Computed values

Calculations on Ag(BF4)F (P4/n) with DFT-HSE06 yield a calculated band gap of 2.88 eV. Calculations on Pb(OH)2 (lead hydroxide) (Fdd2) with DFT-HSE06 yield a calculated band gap of 4.68 eV. Calculations on TiNb2O7 (titanium niobium oxide) (Cm) (start: r²SCAN) with GW (G0W0@r2SCAN) yield a calculated band gap of 3.69 eV. With DFT-r2SCAN, we obtain for Ru2Ir2B3 (P63/mmc) a calculated band gap of 0.00 eV. Calculations on Rb2Mn3SnAs4 (Cm) with DFT-HSE06 yield a calculated band gap of 0.68 eV. Calculations on Lu11Ag9F42 (P-6) with DFT-HSE06 yield a calculated band gap of 4.68 eV. With DFT-HSE06, we obtain for CrVO4-type indium phosphate (Cmcm) a calculated band gap of 4.48 eV. In the lab, it shows a band gap of 4.5 eV (orthorhombic). With DFT-HSE06, we obtain for TlAuS2 (P21/c) a calculated band gap of 0.94 eV. Calculations on RbLuCl4 (P2/c) with r2SCAN+rVV10 yield a calculated band gap of 5.65 eV. With DFT-HSE06, we obtain for ZrVF6 (Fm-3m) a calculated band gap of 3.20 eV. With DFT-HSE06, we obtain for TaReTe4 (Pc) a calculated band gap of 1.05 eV. With DFT-HSE06, we obtain for Ra2AcBiO6 (Fm-3m) a calculated band gap of 3.56 eV. Calculations on Hf3Rh3BiSb2 (P3m1) with DFT-HSE06 yield a calculated band gap of 1.38 eV. With DFT-r2SCAN, we obtain for MnFeO3 (R3) a calculated band gap of 0.14 eV. With DFT-HSE06, we obtain for Ba2InO3F (P4/nmm) a calculated band gap of 3.63 eV. Experiment gives it a band gap of 4.28 eV (powder, diffuse reflectance). With DFT-HSE06, we obtain for Cs2AgRhCl6 (P-3m1) a calculated band gap of 2.78 eV.